Calculated properties

- Al3AsS3 in Pmm2: r2SCAN+rVV10 V/N 22 A^3/atom
- Ag2HgSnSe3S in Cm: r2SCAN+rVV10 V/N 27 A^3/atom
- Ti3Al2Si4 in Amm2: DFT-r2SCAN V/N 15 A^3/atom
- Sr2Mg2Sb2Te in R-3m: r2SCAN+rVV10 V/N 32 A^3/atom
- Ti2MoN3 in P-3m1: DFT-r2SCAN V/N 10 A^3/atom
- Ho3PON4 in I4/mcm: DFT-r2SCAN V/N 12 A^3/atom
- FeB2 in P21/m: DFT-r2SCAN V/N 7 A^3/atom; vs measured: FeB2 (P6/mmm): volume 8.12 Å³/atom (diffraction)
- Ag12Al5B in Amm2: DFT-r2SCAN V/N 16 A^3/atom
- Y2CrO6 in P21/m: DFT-r2SCAN V/N 13 A^3/atom
- Li5BiTe in P63/mmc: r2SCAN+D4 V/N 22 A^3/atom
- Hf2GaC in Cmcm: DFT-r2SCAN V/N 16 A^3/atom
- Ni6IrZn3Ga2 in P1: DFT-r2SCAN V/N 12 A^3/atom